Calculated properties

At the HSE06 level, Ba1 Mg2 S3 in Immm, orthorhombic shows a calculated band gap E$_g$ of 2.94 eV.

According to DD-r2SCANH with spin-orbit coupling, Cd2 Cu1 Ga1 Te4 in I$\bar{4}$2m, tetragonal has a calculated band gap E$_g$ of 1.14 eV.

According to GW (G0W0 from r2SCAN), Ca2 O4 Sn1 in Pbam, orthorhombic has a calculated band gap E$_g$ of 5.18 eV. Experiment gives Ca2 O4 Sn1 (Pbam) a band gap of 5.05 eV.

According to r2SCAN+rVV10, Rb2 Te2 in P$\bar{6}$2m, hexagonal has a calculated band gap E$_g$ of 0.70 eV.

According to HSE06, Br2 Cl2 Mo1 in P2/c, monoclinic has a calculated band gap E$_g$ of 1.05 eV.

According to HSE06, O4 Sn2 Ti1 in P4$_2$/mbc, tetragonal has a calculated band gap E$_g$ of 2.05 eV. In the lab, it shows a band gap of 1.5 eV (powder, surface photovoltage spectroscopy).

According to r2SCAN+rVV10, BaAg2Se2 in P-3m1 has a calculated band gap E$_g$ of 1.08 eV.

According to r2SCAN, Bi6 Ca4 Rh7 in Im$\bar{3}$m, cubic has a calculated band gap E$_g$ of 0.00 eV.

According to r2SCAN, Fe1 Pt2 in I4$_1$/amd, tetragonal has a calculated band gap E$_g$ of 0.00 eV.

According to G0W0 with spin-orbit coupling, Ag2 Hg1 S2 Sn1 Te2 in C2, monoclinic has a calculated band gap E$_g$ of 0.44 eV.

At the GW (G0W0 from HSE06) level, α-SnWO$_4$ shows a calculated band gap E$_g$ of 2.77 eV. In experiments on it, the band gap is 1.7 eV (α, orthorhombic).

At the HSE06 level, RbIrF6 in R-3m shows a calculated band gap E$_g$ of 2.02 eV.

According to r2SCAN, InAsO3 in Pnma has a calculated band gap E$_g$ of 2.60 eV.

According to HSE06, Mg1 Na1 Sb1 in P4/nmm, tetragonal has a calculated band gap E$_g$ of 1.60 eV.

At the HSE06 level, cubic CsSnCl$_3$ shows a calculated band gap E$_g$ of 1.14 eV. Experiment gives it a band gap of 2.83 eV (cubic perovskite, powder, 300 K, UV-visible diffuse reflectance).

According to r2SCAN+rVV10, CuMg2InSe4 in I-42m has a calculated band gap E$_g$ of 1.12 eV.